DFT results

tetragonal LaPtGe$_3$ (I4mm), +1.5% uniaxial strain along [001] by r2SCAN+SOC → density of states within about 0.2 eV of the Fermi level 0.255 states/eV per atom, energy relative to the unstrained cell 1.617 meV/atom, uniaxial stress, positive in tension 1.664 GPa
Y2PtCuAl4 (Amm2), on the lattice of Sc2PtCuAl4 by DFT-PBEsol → density of states within about 0.2 eV of the Fermi level 0.274 states/eV per atom
BaMgAu2Al2 (P-3m1) by r2SCAN-L → density of states within about 0.2 eV of the Fermi level 0.415 states/eV per atom
HfTi2 (P-6m2) by SCAN → density of states within about 0.2 eV of the Fermi level 0.996 states/eV per atom, mean Fermi velocity 2.513 10⁵ m/s
PbGe2 (I41/amd), on the lattice of SnGe2 by r2SCAN+SOC → density of states within about 0.2 eV of the Fermi level 0.098 states/eV per atom
tetragonal NbW$_2$Pt$_3$ (P4/mmm) by DFT-r2SCAN → density of states within about 0.2 eV of the Fermi level 0.691 states/eV per atom, Drude plasma energy (mean over directions) 6.031 eV, Drude plasma energy (in the basal plane) 6.435 eV, resistivity times mean free path, ρλ (mean over directions) 8.684 10⁻¹⁶ Ω m², resistivity times mean free path, ρλ (in the basal plane) 7.631 10⁻¹⁶ Ω m²
face-centered cubic Ir, +0.8% uniaxial strain along [110] by r2SCAN+rVV10 → density of states within about 0.2 eV of the Fermi level 0.892 states/eV per atom, mean Fermi velocity 8.029 10⁵ m/s, Drude plasma energy (mean over directions) 10.72 eV, resistivity times mean free path, ρλ (mean over directions) 3.733 10⁻¹⁶ Ω m², energy relative to the unstrained cell 1.660 meV/atom, uniaxial stress, positive in tension 4.770 GPa; vs experiment: Ir (Fm-3m): product of resistivity and mean free path = 3.8 10⁻¹⁶ Ω m² (film, 295 K, by Fuchs' model, Fuchs-Sondheimer fit of resistivity against thickness)
cubic CaCu$_4$In (F-43m), -0.75% uniaxial strain along [001] by DFT-PBEsol → density of states within about 0.2 eV of the Fermi level 0.477 states/eV per atom, energy relative to the unstrained cell 0.285 meV/atom, uniaxial stress, positive in tension -0.773 GPa